formula  symmetry  theory  result  experiment
CsNbB2O6  Pmn21  HSE06+D3  computed least direct gap 5.17 eV; computed band gap with spin-orbit coupling 4.91 eV; density 3.97 g/cm³; energy above competing phases -7 meV/atom  -
tricalcium dinitride (Ca3N2)  #12  HSE06  computed least direct gap 2.48 eV  Ca3N2 (α, anti-bixbyite, Ia-3): band gap 1.55 eV
Ba2NiUO6  Fm-3m  r2SCAN+U  computed least direct gap 1.92 eV  -
Mg4O16TaTi5  #1  HSE06  computed least direct gap 1.41 eV  -
chalcopyrite cadmium germanium diphosphide  -  HSE06  computed least direct gap 1.67 eV  band gap 1.8 eV
As2BaCa2O8  #15  HSE06  computed least direct gap 5.88 eV  -
Mn3O4  I41/amd  HSE06  computed least direct gap 2.81 eV  -
CaIn2Se4  Cccm  HSE06  computed least direct gap 2.64 eV; computed band gap with spin-orbit coupling 2.43 eV  -